Calculated properties

Formula & Space group & Case & Method & Remark & Result & experiment \\
\hline
Cr$_2$InSc$_3$O$_{12}$ & Amm2 & - & evGW0@PBEsol & - & median optical transition energy 8.635 eV & - \\
Ag$_4$Au$_5$Pt & P4/mmm & - & PET-OMat-S (machine-learned potential) & without LO-TO splitting & highest optical phonon frequency at Γ 154 cm^-1 & - \\
ZnPd$_2$Y$_3$ & P$\bar{3}$m1 & - & DFT (r2SCAN) & - & atomic volume 21.8 Å3/atom & - \\
MgCu2SiSe4 & Pmn21 & Ni substituting for Cu, 1 in 8 & PET-OMat-S (machine-learned potential) & - & substitution energy E$_{sub}$ 0.64 eV & - \\
ilmenite-type MnNaCl$_3$(10$\bar{1}$1) & - & 16.2 Å thin film & DFT (r2SCAN) & - & net magnetic moment μ 1.00 Bohr magnetons per atom & - \\
TiGe2 & Pnma & - & DFT (PBEsol) & - & atomic volume 16.0 Å3/atom & TiGe2 (Fddd): volume 15.97 Å³/atom (diffraction) \\
wolframite TaInO$_4$ & - & Si at the O position (SiO) (next to 1 In and 2 Ta), 1 out of 16 & DD-RSH-CAM & - & calculated occupied-unoccupied gap 2.829 eV & - \\
Al$_2$Cu$_3$Ti$_5$ & P3m1 & neutral vacancy on the Ti sublattice (VTi) (site 2 of 5), 40 atoms/cell & DFT (r2SCAN) & - & average outward breathing displacement of the defect's nearest neighbours -0.055 Å; maximum host-atom displacement 0.174 Å & - \\
Cu$_4$Pd$_2$Ca$_2$P$_5$ & I4/mmm & neutral vacancy on the Ca sublattice (VCa), 26 atoms/cell & DFT (r2SCAN) & - & average outward breathing displacement of the defect's nearest neighbours -0.049 Å; maximum host-atom displacement 0.152 Å & - \\
Zn$_4$Ag$_3$Co(110) & P4/mmm & 6.0 Å thin film & DFT (PBEsol) & - & E$_{vac}$ − E$_F$ 4.48 eV & - \\
Zr$_3$YC$_2$S$_2$ & P3m1 & - & PET-MAD-S 1.6 (machine-learned potential) & - & G$_{VRH}$ 100.6 GPa; polycrystalline Young's modulus (Hill) 242.8 GPa; elastic constant C$_{11}$ 254.8 GPa; elastic constant C$_{12}$ 65.31 GPa; elastic constant C$_{13}$ 80.40 GPa; elastic constant C$_{33}$ 280.4 GPa & - \\
SnTaS$_2$Se$_2$ & P$\bar{3}$m1 & neutral Sn-on-Ta antisite defect (SnTa), 24 atoms/cell & DFT (LDA) & - & N(E) within ~0.4 eV of E$_F$ 0.262 states/eV per atom & - \\